Computed values

formula; space group; case; method; result; measured
SiC₃; No. 25; -; PBE0@PBE; theoretical smallest direct gap 2.256 eV; -
CrMoN₂; No. 164; P3̄m1-ordered, unlike-pair fraction 62%; DFT (LDA); theoretical band gap 0.00 eV; -
HfTiO₄; No. 12; -; DFT-PBE; energy of formation -3.28 eV per atom; HfTiO4 (orthorhombic alpha-PbO2 type, disordered, Pbcn): formation enthalpy = -2034 kJ/mol (powder, 298 K, oxide-melt solution calorimetry with tabulated oxide enthalpies)
Ir₂CoAl₃; No. 12; +2.4% [010] uniaxial strain; DFT-PBEsol; "longest distance from Al to its first shell of neighbours 3.107 Å; mean transverse strain -0.618 %"; -